DFT results

formula & symmetry & functional & average volume per atom [Å3/atom] & expt. \\
\hline
Heusler Au2DyIn & - & SevenNet-l3i5 (machine-learned potential) & 21.5 & volume = 20.40 Å³/atom (diffraction) \\
triclinic Cl8KPbRb2Sn & #2 & DFT (PBEsol) & 40.2 & - \\
SiGe$_{8}$C & Cm & DFT (PBEsol) & 20.5 & - \\
Ba$_{4}$SrTa$_{4}$O$_{15}$ & P-3m1 & DFT (r2SCAN) & 14.3 & - \\
SrPtSn$_{3}$ & Fmm2 & DFT (PBEsol) & 25.8 & - \\
Al2O3 & P63/mmc & r2SCAN+D3(BJ) & 9.0 & Al2O3 (R-3c): volume = 8.47 Å³/atom (diffraction) \\
Ir$_{4}$Pt$_{5}$ & I4/mmm & PET-OMat-S (machine-learned potential) & 15.1 & - \\
famatinite-type In$_{0.25}$Ga$_{0.75}$N & - & MACE-MPA-0 (machine-learned potential) & 12.6 & - \\